Computed values

r²SCAN predicts that iron diboride [Pnma] ((010) biaxial strain, ε = -2%) has an a-axis lattice constant of 4.697 angstrom, a b of 4.824 angstrom, a unit cell dimension c of 3.641 angstrom, a density of 6.238 g/cm³, a mean distance to the closest neighbouring atom of 1.830 angstrom and a min. B–1NN distance of 1.739 angstrom.

As measured, InS (Pnnm) has a = 4.451, b = 10.65, c = 3.946 Å (orthorhombic, single crystal, 275 K, single-crystal X-ray diffraction, on the paper's own axes) and a density of 5.18 g/cm³. r²SCAN predicts that indium(II) sulfide [Pnnm] has an a-axis lattice constant of 4.715 angstrom, a b of 10.65 angstrom, a unit cell dimension c of 3.962 angstrom, a density of 4.903 g/cm³, a mean distance to the closest neighbouring atom of 2.525 angstrom and a min. In–1NN distance of 2.525 angstrom.

GGA-PBEsol predicts that intermetallic Mg5Au [R32] has an a-axis lattice constant of 5.298 angstrom, a unit cell dimension c of 14.64 angstrom, a density of 4.457 g/cm³ and a mean distance to the closest neighbouring atom of 3.002 angstrom.

GGA-PBEsol predicts that ordered KTa0.5Nb0.5O3 [Amm2] ((001) biaxial strain, ε = -1.5%) has an a-axis lattice constant of 3.922 angstrom, a b of 7.845 angstrom, a unit cell dimension c of 8.157 angstrom, a density of 5.929 g/cm³, a mean distance to the closest neighbouring atom of 2.091 angstrom and a min. Nb–1NN distance of 1.878 angstrom.

PBE+D3(BJ) gives HfSSe [C2/m] (remark: doubtful) an a-axis lattice constant of 13.39 angstrom.

Experimentally, KCl (Fm-3m) at ambient pressure has a = 6.28 Å (298 K, x-ray diffraction). Experimentally, KCl (sylvine, cubic, Fm-3m) at ambient pressure has a density of 1.99 g/cm³. r²SCAN gives B1 muriate of potash (at p = 3 GPa) an a-axis lattice constant of 6.051 angstrom, a density of 2.235 g/cm³, a mean distance to the closest neighbouring atom of 3.026 angstrom, a min. Cl–1NN distance of 3.026 angstrom, a distance from chlorine to the furthest atom in its first coordination sphere of 3.026 angstrom and a volume strain εV of -10.92 %.

GGA-PBE gives the cobalt platinum nickel silicide CoPt2NiSi4 [Pm] an a-axis lattice constant of 5.373 angstrom, a b of 3.428 angstrom, a unit cell dimension c of 5.907 angstrom, a density of 9.466 g/cm³, a mean distance to the closest neighbouring atom of 2.326 angstrom and a β (conventional cell) of 90.15 deg.

r²SCAN predicts that HfTiC2 [R-3m] (-2.25% biaxial strain in the (0001) plane) has an a-axis lattice constant of 3.110 angstrom, a unit cell dimension c of 15.70 angstrom, a density of 9.486 g/cm³, a mean distance to the closest neighbouring atom of 2.203 angstrom, a min. Hf–1NN distance of 2.259 angstrom and a distance from hafnium to the furthest atom in its first coordination sphere of 2.259 angstrom.